First-principles data

Mg8V15AsO31N in P1
functional: r2SCAN+U
volume: 10.7 Å³/atom

IrTbSi in Pnma
functional: r2SCAN
volume: 18.0 Å³/atom
lab value: volume = 17.88 Å³/atom (diffraction)

CoCu₁₁La₁₂O₃₆ in P1̄
functional: HSE06
volume: 11.5 Å³/atom

CdHf in P4/nmm
functional: r2SCAN
volume: 21.3 Å³/atom